DFT results

Within PET-OMat-S+D3(BJ) (machine-learned potential), Sb2 Se2 Te1 (R-3m) is found to have a cell volume per atom of 28.2 Å³ per atom. Measurements on Sb2 Se2 Te1 (R3m) find a volume of 28.79 Å³/atom (diffraction).
ordered Hf0.75Zr0.25S2 (P2/m) was studied in PBE+D3(BJ), where its cell volume per atom equals 21.7 Å³ per atom.
Within PET-OMAD-S+D3(BJ) (machine-learned potential), Bi1 S3 Sb3 Se2 Te1 (Cm) is found to have a cell volume per atom of 24.7 Å³ per atom.
ordered MgTe0.5Se0.5 (P-4m2) was studied in MACE-MPA-0 (machine-learned potential), where its cell volume per atom equals 30.4 Å³ per atom.
zinc-blende BP (F-43m) was studied in SevenNet-l3i5 (machine-learned potential), where its cell volume per atom equals 11.7 Å³ per atom. When BP (F-43m) is measured, the volume is 11.77 Å³/atom (diffraction).
Within DFT-PBEsol, C2 Pb1 Si1 (P-4m2) is found to have a cell volume per atom of 13.7 Å³ per atom.
Within DFT-PBEsol, zinc-blende Sn0.5Ge0.5 is found to have a cell volume per atom of 29.9 Å³ per atom.
Within DFT-r2SCAN, WGeSi (Cm) is found to have a cell volume per atom of 14.2 Å³ per atom.
Within SevenNet-l3i5 (machine-learned potential), Al2 Ga1 La3 O9 (P-3m1) is found to have a cell volume per atom of 11.4 Å³ per atom.
Al3 As2 Ga3 P1 Sb3 (P31m) was studied in DFT-PBE, where its cell volume per atom equals 26.1 Å³ per atom.
Within PET-OMAD-S (machine-learned potential), Al2 Ga3 In1 Sb6 (P31m) is found to have a cell volume per atom of 29.7 Å³ per atom.
O4 Si1 Ti1 (Pmc21) was studied in DFT-r2SCAN, where its cell volume per atom equals 18.1 Å³ per atom.
As1 Eu3 P5 Zn6 (P31m) was studied in DFT-PBEsol, where its cell volume per atom equals 19.1 Å³ per atom.
Within PET-OMat-S (machine-learned potential), Al1 Ga2 N1 P2 (Imm2) is found to have a cell volume per atom of 17.1 Å³ per atom.
Nb3S4 (P63/m) was studied in DFT-PBEsol, where its cell volume per atom equals 18.8 Å³ per atom.
Ba1 O6 Pb1 Zr2 (P4/mmm) was studied in revPBE, where its cell volume per atom equals 15.1 Å³ per atom.